Calculated properties

[PBEsol+DMFT] MgCr5TeSe7 (R3m): calculated VBM–CBM gap = 0.00 eV
[DFT-HSE06] Si3CO8 (C2): calculated VBM–CBM gap = 8.00 eV
[PBEsol+DMFT] Ti2I5Br (Amm2): calculated VBM–CBM gap = 0.00 eV
[DFT-HSE06] YHfN2 (R-3m), (11-20) surface, 8.2 Å film: calculated VBM–CBM gap = 0.00 eV
[rev-vdW-DF2] Ba2MgAu, (110) slab, approximately 8 Å thick, indexed in the ordered unit cell, with Ag on the outermost Au sites: calculated VBM–CBM gap = 0.00 eV
[DFT-HSE06] ordered Rb0.5Li0.5Br (Immm): calculated VBM–CBM gap = 5.39 eV
[GW (G0W0@r2SCAN)] ordered SrSe0.8Te0.2 (I4/m): calculated VBM–CBM gap = 3.42 eV
[M08-SO] CuAgCdSiS2Te2 (C2): calculated VBM–CBM gap = 2.85 eV
[DFT-PBEsol] Mg3Pt7 (C2/m): calculated VBM–CBM gap = 0.00 eV
[HISS] ScRuPtSn(1 0 0) surface (I-4m2), thickness t = 8.6 Å: calculated VBM–CBM gap = 0.00 eV
[DFT-HSE06] Pt4PdCu4(1 1 0) surface (I4/mmm), thickness t = 11.3 Å: calculated VBM–CBM gap = 0.00 eV
[DFT-HSE06] CuGaTe2 (Fdd2): calculated VBM–CBM gap = 1.33 eV [experiment: CuGaTe2 (I-42d): band gap = 1.2 eV]
[HISS] Hf3Ru2Pd (P4/mmm): calculated VBM–CBM gap = 0.00 eV
[HSE06+D3(BJ)] ordered InTe0.5Se0.5 (P-3m1), atomically thin sheet, 1 ML: calculated VBM–CBM gap = 1.91 eV
[DFT-PBEsol] α-Rb2Te: calculated VBM–CBM gap = 1.74 eV [experiment: Rb2Te (phase not stated): band gap = 3.3 eV]
[DFT-PBEsol] Ga2BN2As (Imm2): calculated VBM–CBM gap = 0.60 eV
[DFT-HSE06] Rb2H2Te (C2/c): calculated VBM–CBM gap = 3.83 eV
[DFT-PBEsol] NbNiB2(0 0 1) surface (Pnma), thickness t = 12.2 Å: calculated VBM–CBM gap = 0.00 eV
[r2SCAN+SOC] WReS2Te2 (Cm): calculated VBM–CBM gap = 0.00 eV
[DFT-HSE06] BaSr2Cu, (11-20) slab, ~9 Å thick, indexed on the ordered crystal's axes: calculated VBM–CBM gap = 0.00 eV
[DFT-HSE06] MgHfPt2Sb2 (I-42d): calculated VBM–CBM gap = 0.20 eV
[HSEsol] SnGe2(0 0 1) surface (Imma), d_slab = 12.0 Å, hydrogen termination: calculated VBM–CBM gap = 0.67 eV
[DFT-r2SCAN] MoPd7(1 0 0) surface (I4/mmm), thickness t = 7.8 Å: calculated VBM–CBM gap = 0.00 eV
[HSEsol] TlF, (010) slab, film thickness ~9 Å: calculated VBM–CBM gap = 3.55 eV
[GFN1-xTB (tight binding)] AgCu2I4 (C2): calculated VBM–CBM gap = 0.00 eV
[DFT-r2SCAN] Ba3Zn2P4(0 1 0) surface (C2/m), thickness t = 4.3 Å: calculated VBM–CBM gap = 0.67 eV
[DFT-r2SCAN] FrLuS2(11-20) surface (R-3m), thickness t = 4.0 Å: calculated VBM–CBM gap = 3.29 eV
[PBE0-1/3] ordered In0.6Al0.4P (Cm): calculated VBM–CBM gap = 3.20 eV [experiment: In0.6Al0.4P (alloy, P63mc): band gap = 2.23 eV (nanostructure, 300 K, photoluminescence)]
[optB86b-vdW] CdBr2 (R-3m), atomically thin sheet, 1 ML: calculated VBM–CBM gap = 3.23 eV
[DFT-HSE06] Pd2As3N (P21): calculated VBM–CBM gap = 0.00 eV
[DFT-HSE06] HfAs(1 1 0) surface (Cmcm), thickness t = 10.0 Å: calculated VBM–CBM gap = 0.00 eV
[r2SCAN+D3(BJ)] TaWO4 (Cm), atomically thin sheet, 1 ML: calculated VBM–CBM gap = 0.00 eV